Simulation summary

Compound	Space group	System	Theory	Remark	Result	experimental value
Ti2Al	#194	-	GGA-PBEsol	-	net magnetic moment μ 0.00 μ_B/atom	-
Ho4ScO5Br5	#130	-	r2SCAN+rVV10	4f moments left out	net magnetic moment μ 0.00 μ_B/atom	-
Al2(CN2)3	#167	-	r²SCAN	-	crystallographic density Dx 2.47 g/cm3; signed distance to the hull of all other phases (positive above) 70 meV per atom; atomization energy per atom 5.87 eV per atom	-
Na2Ti3Br8	#160	-	r2SCAN+rVV10	-	heat of formation -1.45 eV per atom	-
Mn3Rh4Sb3	#164	pair: Mn Sb	PET-OMATPES, in a cluster expansion on structures that the potential relaxed and DFT didn't	-	cluster-expansion antisite content at 1000 K based on a machine-learning force field 0.0 %; cluster-expansion ordering energy based on a machine-learned interatomic potential 166 meV per atom	-
NiMoO4	#109	-	r2SCAN+U	-	computed energy band gap 1.88 eV	NiMoO4 (C2/m): band gap = 2.0 eV
V4GeB4C	R3m	-	r²SCAN	-	heat of formation -0.64 eV per atom	-
Ca4LaRu	#15	-	r²SCAN	-	crystallographic density Dx 2.98 g/cm3; atomization energy per atom 3.20 eV per atom; DOS at the Fermi level 0.823 per eV per atom	-
Li6Mn4O7	R3	-	r²SCAN	-	maximum local magnetic moment 3.86 Bohr magnetons; magnetisation μ0M 0.00 T; energy by which FM order is favored over the best competing order -180 meV per magnetic atom	-
Mn2Ni2Pt3Au	#47	-	GGA-PBE	-	volume per atom 14.3 Å3/atom	-
Pb3Mn2Ru2O12	P-4m2	-	r2SCAN+rVV10	-	net magnetic moment μ 0.01 μ_B/atom	-
LiMoN2	#160	-	r²SCAN	-	volume per atom 9.6 Å3/atom	-
double perovskite Cs2KTbCl6	-	-	r2SCAN0	4f levels left out	computed direct gap Eg^dir 7.62 eV	-
SrLaTiMoO6	#7	-	r²SCAN	-	volume per atom 12.5 Å3/atom	-
NaFeCrF6	#1	-	GGA-PBE	-	net magnetic moment μ 0.11 μ_B/atom	-
Gd(OH)2Cl	#11	-	GGA-PBE	-	crystallographic density Dx 4.94 g/cm3; atomization energy per atom 4.72 eV per atom	-
4H-SrMnO3	-	-	GGA-PBE	-	volume per atom 11.8 Å3/atom	volume = 11.64 Å³/atom (diffraction)
KNiSe	P63/mmc	-	GGA-PBEsol	the magnetic order is undecided	net magnetic moment μ 0.00 μ_B/atom	-
AlOCl	Pmmn	-	r2SCAN+rVV10	-	crystallographic density Dx 2.95 g/cm3; signed distance to the hull of all other phases (positive above) 5 meV per atom; atomization energy per atom 5.33 eV per atom	density = 2.6 g/cm³ (powder, X-ray density, X-ray diffraction)
AgTiTe2	#164	-	optB86b-vdW	-	volume per atom 24.2 Å3/atom	-
Na2Cu2Si4O11	#2	-	r²SCAN	-	crystallographic density Dx 2.92 g/cm3; signed distance to the hull of all other phases (positive above) 24 meV per atom; atomization energy per atom 5.54 eV per atom	-
Hf3TaON5	#1	-	HSE	-	volume per atom 12.5 Å3/atom	-
YAH (YAlO3)	-	-	optB86b-vdW	-	net magnetic moment μ 0.00 μ_B/atom	-
Tl2SnO2F2	#139	-	r²SCAN	-	net magnetic moment μ 0.00 μ_B/atom	-